DFT results

Task: estimate the HSE06 result for rhombohedral UCdO<sub>4</sub> (space group R-3m, No. 166).
Answer: calculated VBM–CBM gap 3.5 eV

Q: What does HSE06+D3(BJ) give for monoclinic Bi<sub>2</sub>Se<sub>2</sub>Te (space group Pm, No. 6)?
A: The calculated minimum direct band gap is 0.621 eV.
Measurements on Bi2Se2Te (alloy, R-3m) find a band gap of 0.25 eV (ARPES at 10-80 K).

Task: estimate the LDA result for monoclinic In<sub>5</sub>AlSb<sub>6</sub> (space group Pm, No. 6).
Answer: calculated VBM–CBM gap 0.0 eV

Q: What does PBEsol+D3 give for triclinic C<sub>6</sub>F<sub>8</sub>O<sub>4</sub> (space group P-1, No. 2) (pressure: 1.5 GPa)?
A: The mean atomic volume is 10 A^3/atom.

Q: What does DD-RSH-CAM give for Cs2K2HfSe4 (space group C222)?
A: The calculated VBM–CBM gap is 4.6 eV.

Q: What does HSE06+BSE give for tetragonal K<sub>2</sub>ZrF<sub>4</sub>Br<sub>2</sub> (space group I4/mmm, No. 139)?
A: The E<sub>b</sub> (lowest direct exciton) is 2.630 eV, the lowest bright exciton energy is 3.406 eV and the refractive index at 589 nm including excitonic effects is 1.685.

Task: estimate the WC result for Ba2CaCu2Tl2O8 (space group I4/mmm).
Answer: N(E) within ~0.4 eV of E<sub>F</sub> 0.149 states/eV per atom

Q: What does HSE06 give for tetragonal Ta<sub>4</sub>RhFe<sub>3</sub> (space group P4/mmm, No. 123) (shear strain of +1.5% between the [100] and [001] directions)?
A: The calculated VBM–CBM gap is 0.0 eV.

Q: What does PET-OMat-S (machine-learned potential) give for trigonal MgZn<sub>2</sub>SeTe<sub>2</sub> (space group P3m1, No. 156)?
A: The Hill-averaged shear modulus G<sub>H</sub> is 18.16 GPa, the polycrystalline Young's modulus (Hill) is 47.63 GPa, the elastic tensor component C<sub>11</sub> is 68.50 GPa, the elastic tensor component C<sub>12</sub> is 29.80 GPa, the elastic tensor component C<sub>13</sub> is 25.12 GPa and the elastic tensor component C<sub>33</sub> is 81.90 GPa.

Q: What does SevenNet-0 (machine-learned potential) give for Heusler TiCo2Al (space group Fm-3m) (+1% uniaxial strain along [001])?
A: The mean atomic volume is 12 A^3/atom.

Task: estimate the PET-MAD-S 1.6 (machine-learned potential) result for orthorhombic Mg<sub>2</sub>Hg<sub>2</sub>ZnSe<sub>5</sub> (space group Imm2, No. 44).
Answer: wavenumber of the lowest-lying optical phonon at the Brillouin zone centre (negative if imaginary) 22.03 1/cm

Q: What does SG4 give for Ba3ZnSe4 (space group R-3c)?
A: The mean atomic volume is 31 A^3/atom.

Q: What does MS0 give for cubic MgV<sub>3</sub>N (space group Pm-3m, No. 221) (at the lattice parameters of MgTi<sub>3</sub>N)?
A: The magnetization M is 0.9 μ_B/atom.

Q: What does rVV10 give for monoclinic benzonitrile (space group Pc, No. 7) (remark: doubtful)?
A: The m<sub>h</sub>* (harmonic average over directions) is 7.721 m_e.

Task: estimate the HSE06 result for BaTiO3 (space group I4/m).
Answer: calculated minimum direct band gap 4.017 eV
Measurements on BaTiO3 (tetragonal, P4mm) find a smallest direct gap of 3.13 eV (single crystal, 298 K, from k^2 extrapolation, optical absorption edge).

Task: estimate the CHGNet 0.3.0 (machine-learned potential) result for FeBi6O12 (space group R-3).
Answer: mean atomic volume 15 A^3/atom